First-principles data

According to PBE+D3, the (0001) facet of beta-trisilicon tetranitride (5.8 Å slab) has a conduction band minimum below the vacuum level of 3.8 eV. In the lab, Si3N4 (amorphous) shows an electron affinity of 2.1 eV.
At the PBE level, the (001) facet of alpha-cristobalite germanium oxide (7.3 Å slab) shows a conduction band minimum below the vacuum level of 6.0 eV.
At the PBE+D3(BJ) level, Sb$_{\mathrm{Zr}}$ in trigonal ZrHfS$_{4}$ [P$\bar{3}$m1, no. 164] (1 in every 4 substituted) shows a substitution energy E$_{sub}$ of 4.6 eV.
At the r2SCAN level, the (10-10) surface of NiCuSb2 [P-3m1] (3.5 Å film) shows a surface energy of 0.6 J/m².
According to PBE, ZnGePAs [R3m] has a density of states N(E) averaged over approximately E$_{F}$ ± 0.2 eV of 0.232 states/eV per atom and a mean Fermi velocity ⟨v$_{F}$⟩ of 4.215 10⁵ m/s.
At the PBEsol level, triclinic Ga$_{4}$InAlP$_{3}$As$_{3}$ [P1, no. 1] shows a calculated band gap of 0.9 eV.
According to HSEsol, the (110) facet of tetragonal germanium(IV) selenide [I$\bar{4}$2d, no. 122] (12.9 Å slab) has a conduction band minimum below the vacuum level of 4.5 eV.
According to PBE, the (110) facet of cubic cupric telluride [Fm$\bar{3}$m, no. 225] (3.8 Å slab) has a density of states N(E) averaged over approximately E$_{F}$ ± 0.2 eV of 1.101 states/eV per atom.
According to HSE06@PBE, the (010) facet of monoclinic BaSeS [Cc, no. 9] (9.8 Å slab) has an E$_{vac}$ − E$_{VBM}$ of 5.0 eV.
According to PBE, RbCdF3 [Pm-3m] has a cell parameter a of 4.503 Å, a theoretical density of 4.636 g/cm³, an average nearest-neighbor distance of 2.438 Å and a mean interatomic distance between cadmium and its 6 nearest neighbouring atoms of 2.251 Å. Experimentally, it has a = 4.398 Å (cubic perovskite, x-ray diffraction) and a density of 4.971 g/cm³ (perovskite (cubic), 298 K, X-ray).
At the PW91 level, the (111) surface of Mg2Pb [Fm-3m] (15.9 Å film) shows a density of states N(E) averaged over approximately E$_{F}$ ± 0.2 eV of 0.083 states/eV per atom.
According to r2SCAN, monoclinic AlIn$_{3}$N$_{4}$ [Pm, no. 6] has a cell parameter a of 5.552 Å, a b-axis length of 3.417 Å and a lattice parameter c of 5.969 Å.
According to vdW-DF-C09, Rb2HfF6 [P-3m1] has a V/N of 16 Å3/atom. Measurements on it find a volume of 17.43 Å³/atom (diffraction).
At the PBE level, Sb$_{\mathrm{Te}}$ in a sheet of Hf$_{3}$S$_{5}$Te (1 in every 4 substituted) shows a substitution energy E$_{sub}$ of 2.1 eV.
At the LDA level, Li [Fm-3m] shows a V/N of 19 Å3/atom. When it is measured, the volume is 21.35 Å³/atom (diffraction).
According to r²SCAN+D3(BJ), an ultrathin sheet of orthorhombic MoSeTe [Pnma, no. 62] (1L nanosheet) has an E$_{f}$ of -0.4 eV atom⁻¹.